DFT results

With B3LYP, we obtain for Li2ZnSnSe4 (Pc) a calculated least direct gap of 2.74 eV. Experimentally, it has a band gap of 2.0 eV (powder, diffuse reflectance).